Computed values

When Mg2CdZnS2O2 [#6] is calculated with GGA-PBEsol (remark: doubtful), the hole conductivity effective mass (directional harmonic mean) is 0.587 m₀.
We ran PET-OMat-S (machine-learned potential) on a 2D form of HfSeTe [#156] (1-layer) (remark: doubtful: it includes the strain energy of another functional's geometry) and found that its formation enthalpy is -1.08 eV/atom.
We ran PET-OMAD-S (machine-learned potential) on Rb2Se3 [#36] and found that its formation enthalpy is -0.80 eV/atom.
Measurements on MoSi2 (I4/mmm) find a volume of 13.42 Å³/atom (diffraction). When alpha-MoSi2 [I4/mmm] is calculated with SevenNet-l3i5 (machine-learned potential), the average volume per atom is 13.6 Å^3/atom.
When Zn substituting for Al (site 2 of 5) in NbTiAl10 [P312] (1 in 30) is calculated with GGA-PBEsol, the cell length a is 4.969 Å, the unit-cell parameter c is 8.988 Å, the average distance from the dopant site to its 12 nearest neighbors is 2.833 Å and the ΔV/V (per-atom volumes) is -0.162 %.
When Li4MgHg2Ge [#160] is calculated with GGA-PBEsol, the formation enthalpy is -0.34 eV/atom.
We ran r²SCAN+rVV10 on As substituting for Te (site 6 of 7) in W4SeTe7 [Cm] (1 in 14) and found that its cell length a is 28.57 Å, its unit-cell edge length b is 3.498 Å, its unit-cell parameter c is 6.061 Å, its average distance from the dopant site to its 3 nearest neighbors is 2.540 Å and its ΔV/V (per-atom volumes) is -1.668 %.
When the (110) face of zinc-blende GaBi (13.4 Å slab) is calculated with PET-OMat-S (machine-learned potential), the surface formation energy is 0.31 J m-2.